Computed values

[PBEsol] Co1 Cu2 Ti1 in #99: average electron speed at the Fermi level = 2.632 10⁵ m/s, direction-averaged ωp = 3.529 eV, unscreened plasma energy in the basal plane = 4.051 eV, intraband plasma frequency ωp (E ∥ c) = 2.130 eV, ρ × λ (directional average) = 14.81 10⁻¹⁶ Ω m², basal-plane ρλ = 11.20 10⁻¹⁶ Ω m²
[PBEsol] CsCl-type AgLi in Pm-3m (remark: doubtful): average electron speed at the Fermi level = 8.766 10⁵ m/s
[r2SCAN] cubic ReO3: average electron speed at the Fermi level = 8.775 10⁵ m/s
[PBEsol] Sc1 Y1 in #187, +1.2% biaxial strain parallel to (0001) (remark: doubtful): average electron speed at the Fermi level = 2.444 10⁵ m/s
[PBE] AuZn3 in Pm-3m: average electron speed at the Fermi level = 12.12 10⁵ m/s, modulus of rigidity (Hill average) = 12.49 GPa, Hill Young's modulus EH = 35.90 GPa, elastic modulus C11 = 119.2 GPa, elastic modulus C12 = 82.15 GPa, elastic modulus C44 = 9.55 GPa
[PBE] Hg1 Pb1 Se2 in #166: average electron speed at the Fermi level = 4.604 10⁵ m/s, elastic modulus C11 = 68.11 GPa, elastic modulus C12 = 47.52 GPa, elastic modulus C13 = 39.13 GPa, elastic modulus C33 = 70.84 GPa, elastic modulus C44 = 7.29 GPa
[LDA] hexagonal close-packed Re, +2% biaxial strain parallel to (11-20) (remark: doubtful): average electron speed at the Fermi level = 5.011 10⁵ m/s
[LDA] Cd1 Ni1 in #187 (remark: doubtful): average electron speed at the Fermi level = 4.280 10⁵ m/s
[LDA] PbGe in P63/mmc, at 4.5 GPa (remark: doubtful): average electron speed at the Fermi level = 9.287 10⁵ m/s
[rVV10] PbSnCTe in R3m: average electron speed at the Fermi level = 3.358 10⁵ m/s
[rVV10] Au1 Ga1 O2 in #123: average electron speed at the Fermi level = 1.953 10⁵ m/s
[r2SCAN] NiAs-type MoN in P63/mmc (remark: doubtful): average electron speed at the Fermi level = 3.728 10⁵ m/s
[optB88-vdW] MnRh in Pm-3m (remark: doubtful): average electron speed at the Fermi level = 3.531 10⁵ m/s
[PBEsol] Ru2 Ta1 Ti1 in #123, (001) biaxial strain, ε∥ = +1%, ε⊥ = 0: average electron speed at the Fermi level = 3.084 10⁵ m/s, elastic strain energy = 4.607 meV/atom, direction-averaged in-plane stress σip (positive for tension) = 5.040 GPa
[PBEsol] Mn1 V1 in #221: average electron speed at the Fermi level = 5.086 10⁵ m/s, modulus of rigidity (Hill average) = 129.7 GPa, Hill Young's modulus EH = 334.4 GPa, elastic modulus C11 = 533.9 GPa, elastic modulus C12 = 129.7 GPa, elastic modulus C44 = 95.62 GPa
[LDA] simple cubic Sb: average electron speed at the Fermi level = 16.21 10⁵ m/s, modulus of rigidity (Hill average) = 27.97 GPa, Hill Young's modulus EH = 73.33 GPa, elastic modulus C11 = 160.0 GPa, elastic modulus C12 = 16.89 GPa, elastic modulus C44 = 13.10 GPa [measured: Sb (R-3m): shear modulus 19 GPa, Young's modulus 77.9 GPa (as-cast)]
[PBEsol] PtCoO2 delafossite, -4.5% strain along the [11-20] axis, no transverse cell relaxation (remark: doubtful: two programs disagree under PBEsol): average electron speed at the Fermi level = 5.542 10⁵ m/s
[PBE] Ag3 Ni1 in #221: average electron speed at the Fermi level = 4.548 10⁵ m/s
[r2SCAN] CsCl-type IrAl: average electron speed at the Fermi level = 5.043 10⁵ m/s, melting temperature Tm = 2618 K [measured: melting point 2393 K (phase-diagram study by thermal analysis)]
[r2SCAN] Ti2CrPt in Fm-3m: average electron speed at the Fermi level = 3.002 10⁵ m/s, modulus of rigidity (Hill average) = 79.81 GPa, Hill Young's modulus EH = 211.4 GPa, elastic modulus C11 = 362.7 GPa, elastic modulus C12 = 120.2 GPa, elastic modulus C44 = 59.95 GPa
[PBE] Cd1 La2 Si1 in #38: average electron speed at the Fermi level = 2.048 10⁵ m/s
[revPBE] B2 TiPt in Pm-3m (remark: doubtful): average electron speed at the Fermi level = 3.771 10⁵ m/s
[PBEsol] Mn1 Ni2 Pt1 in #166 (remark: not the ground state): average electron speed at the Fermi level = 2.410 10⁵ m/s, spin polarization near the Fermi level = -1.76 %, largest single-site spin moment (m_max) = 2.800 μB
[r2SCAN] Nb1 Ti1 in #59 (remark: doubtful): average electron speed at the Fermi level = 2.905 10⁵ m/s
[r2SCAN] Au1 In1 in #221 (remark: doubtful): average electron speed at the Fermi level = 10.70 10⁵ m/s
[LDA] Al1 In1 N1 Sb1 in #160 (remark: doubtful): average electron speed at the Fermi level = 3.998 10⁵ m/s
[PBEsol] δ-TaN in #225: average electron speed at the Fermi level = 10.36 10⁵ m/s
[PBE] Gd1 Pd3 in #221: average electron speed at the Fermi level = 4.908 10⁵ m/s, largest single-site spin moment (m_max) = 7.069 μB
[PBE] Li3 Pd1 in #221 (remark: doubtful): average electron speed at the Fermi level = 7.667 10⁵ m/s
[PBEsol] Ga3 Ti1 in #221 (remark: doubtful): average electron speed at the Fermi level = 5.770 10⁵ m/s
[r2SCAN] L12 Cu3Ag in Pm-3m, +2% biaxial strain in the (001) plane: average electron speed at the Fermi level = 9.069 10⁵ m/s, elastic strain energy = 3.495 meV/atom, direction-averaged in-plane stress σip (positive for tension) = 2.090 GPa
[PBEsol] Cu1 Ni1 in #187: average electron speed at the Fermi level = 3.447 10⁵ m/s